First-principles data

In2GaN3 (space group C2221), neutral Ga vacancy, 24-atom cell by AK13 → calculated largest E_g near the Fermi energy 0.620 eV, calculated energy gap between occupied and unoccupied states 0.620 eV
In6Ga2PtO8 (space group Fm-3m), Pb substituting for Ga, 1 in 4 by HSE → calculated largest E_g near the Fermi energy 2.150 eV, calculated energy gap between occupied and unoccupied states 0.000 eV, net spin magnetisation per cell 1 μ_B, highest spin magnetic moment among all atomic sites 0.051 μ_B
MgMn2Cl6 (space group C2/m), neutral vacancy on the Mg sublattice, 36-atom simulation cell by r²SCAN (remark: not the ground state) → calculated largest E_g near the Fermi energy 1.705 eV, calculated energy gap between occupied and unoccupied states 0.224 eV
CsLi2BaBr5 (space group P4/mmm), Gd at the Ba position, 1/4 substitution by HSE → calculated largest E_g near the Fermi energy 4.104 eV, calculated energy gap between occupied and unoccupied states 0.896 eV, net spin magnetisation per cell 8 μ_B, highest spin magnetic moment among all atomic sites 7.613 μ_B
Al5B2N7 (space group R3m), C at the N position (site 5 of 7), x_C = 3.57% by r²SCAN → calculated largest E_g near the Fermi energy 2.437 eV, calculated energy gap between occupied and unoccupied states 0.000 eV
ordered Mg0.5Zn0.5O (space group P-4m2) by r²SCAN → calculated largest E_g near the Fermi energy 2.244 eV, calculated energy gap between occupied and unoccupied states 2.244 eV [lab value: Mg0.5Zn0.5O (alloy, P63mc): band gap = 4.5 eV (film)]
TeI4 (space group P-1) by HSE06+D3(BJ) → calculated largest E_g near the Fermi energy 1.804 eV, calculated energy gap between occupied and unoccupied states 1.804 eV
Y3Sc2In3N8 (space group Cm), neutral Y-on-In antisite (site 3 of 3), 32-atom cell by SCAN+rVV10 → calculated largest E_g near the Fermi energy 1.382 eV, calculated energy gap between occupied and unoccupied states 1.382 eV
Hg2GeSe4 (space group I-4), Li at the Hg position (site 2 of 2), 1/10 substitution by N12 → calculated largest E_g near the Fermi energy 0.596 eV, calculated energy gap between occupied and unoccupied states 0.000 eV [lab value: undoped Hg2GeSe4 (low-temperature tetragonal, I-4): band gap = 1.17 eV]
In3Ga2Al2P7 (space group R3m) by HSE → calculated largest E_g near the Fermi energy 1.785 eV, calculated energy gap between occupied and unoccupied states 1.785 eV
AcFePb2O6 (space group R3), Ge at the Pb position (site 2 of 2), 1/6 substitution by HSE → calculated largest E_g near the Fermi energy 1.634 eV, calculated energy gap between occupied and unoccupied states 1.634 eV, net spin magnetisation per cell 15 μ_B, highest spin magnetic moment among all atomic sites 4.208 μ_B
Na2HSI (space group P2_1/m) by HSE → calculated largest E_g near the Fermi energy 4.486 eV, calculated energy gap between occupied and unoccupied states 4.486 eV
Cu2CdSnTe4 (space group I-42m), Fe substituting for Cu, 1 in 8 by r2SCAN+rVV10 → calculated largest E_g near the Fermi energy 0.216 eV, calculated energy gap between occupied and unoccupied states 0.000 eV
ordered Ga0.375Al0.625P0.875As0.125 (space group R3m) by r2SCAN+D4 → calculated largest E_g near the Fermi energy 1.778 eV, calculated energy gap between occupied and unoccupied states 1.778 eV
AcOBr (space group P4/nmm), neutral vacancy on the O sublattice, 24-atom simulation cell by DD-r2SCANH → calculated largest E_g near the Fermi energy 4.090 eV, calculated energy gap between occupied and unoccupied states 2.307 eV
Fr2CdSe2 (space group Ibam), neutral H in an interstitial position, 30-atom simulation cell by DD-PBE0 → calculated largest E_g near the Fermi energy 2.195 eV, calculated energy gap between occupied and unoccupied states 2.195 eV, net spin magnetisation per cell 1 μ_B
In2GaAs3 (space group P21), neutral As interstitial, 24-atom cell by HISS → calculated largest E_g near the Fermi energy 0.540 eV, calculated energy gap between occupied and unoccupied states 0.540 eV, net spin magnetisation per cell 1 μ_B, highest spin magnetic moment among all atomic sites 0.215 μ_B
Sc5AlN6 (space group P-3m1), Hf substituting for Sc (site 3 of 3), 1 in 20 by r²SCAN → calculated largest E_g near the Fermi energy 0.412 eV, calculated energy gap between occupied and unoccupied states 0.000 eV
Hg3PI3 (space group Pm), Cd substituting for Hg (2-fold site), 1 in 12 by HSE → calculated largest E_g near the Fermi energy 1.675 eV, calculated energy gap between occupied and unoccupied states 1.675 eV
ZrS3 (space group P2_1/m), Y at the Zr position, 1/8 substitution by HSE06+D3(BJ) → calculated largest E_g near the Fermi energy 1.414 eV, calculated energy gap between occupied and unoccupied states 0.260 eV, net spin magnetisation per cell 1 μ_B, highest spin magnetic moment among all atomic sites 0.087 μ_B [lab value: undoped ZrS3 (P21/m): band gap = 2.0 eV (roughly, at an unstated temperature)]
stannite Cu2HgSiTe4 (space group I-42m) by r2SCAN+D3(BJ) → calculated largest E_g near the Fermi energy 0.296 eV, calculated energy gap between occupied and unoccupied states 0.296 eV
Y3O4Br (space group Cmcm), I substituting for Br, 1 in 4 by GGA-PBEsol → calculated largest E_g near the Fermi energy 4.351 eV, calculated energy gap between occupied and unoccupied states 4.351 eV
Be2HgZnSe4 (space group Cm), As substituting for Se (next to 3 Be and 1 Zn), 4.17% As by r2SCAN-L → calculated largest E_g near the Fermi energy 1.354 eV, calculated energy gap between occupied and unoccupied states 0.000 eV
ordered In0.5Ga0.125Al0.375P (space group Cm), Ge at the Al position (site 2 of 2), 1/6 substitution by HSE → calculated largest E_g near the Fermi energy 1.464 eV, calculated energy gap between occupied and unoccupied states 0.000 eV
GdNbO4 (space group C2/c), Re at the Nb position, 1/4 substitution by HSE (remark: doubtful) → calculated largest E_g near the Fermi energy 2.272 eV [lab value: undoped GdNbO4 (monoclinic fergusonite, C2/c): band gap = 4.93 eV (powder, UV-vis diffuse reflectance)]
kyanite (Al2SiO5), W at the Al position (site 1 of 4), 1/8 substitution by vdW-DF2 → calculated largest E_g near the Fermi energy 3.258 eV, calculated energy gap between occupied and unoccupied states 1.104 eV [lab value: undoped Al2SiO5 (kyanite, P-1): band gap = 9.4 eV (300 K, normal-incidence specular reflectance)]
WMoSSe3 (space group R3m) by r2SCAN+rVV10 → calculated largest E_g near the Fermi energy 0.752 eV, calculated energy gap between occupied and unoccupied states 0.752 eV
MgLuAlO4 (space group R3m), neutral vacancy on the O sublattice (next to 1 Al and 3 Mg), 28-atom simulation cell by PBEsol+D3(BJ) → calculated largest E_g near the Fermi energy 2.130 eV, calculated energy gap between occupied and unoccupied states 2.130 eV
KAlC2O6 (space group R-3), N at the O position, x_N = 16.7% by HSE → calculated largest E_g near the Fermi energy 3.413 eV, calculated energy gap between occupied and unoccupied states 3.413 eV, net spin magnetisation per cell 1 μ_B, highest spin magnetic moment among all atomic sites 0.463 μ_B
AgInS2 (space group R3m), neutral S vacancy (6-fold site), 28-atom cell by GGA-PBEsol → calculated largest E_g near the Fermi energy 0.753 eV, calculated energy gap between occupied and unoccupied states 0.753 eV [lab value: undoped AgInS2 (phase not stated): band gap = 1.9 eV]
VNCl4 (space group P-1), neutral Cl-on-N antisite, 36-atom simulation cell by r2SCAN+D3(BJ) → calculated largest E_g near the Fermi energy 0.825 eV, calculated energy gap between occupied and unoccupied states 0.825 eV
Sn6SiO8 (space group I-4m2), Pb at the Sn position, 1/12 substitution by HSE → calculated largest E_g near the Fermi energy 2.123 eV, calculated energy gap between occupied and unoccupied states 2.123 eV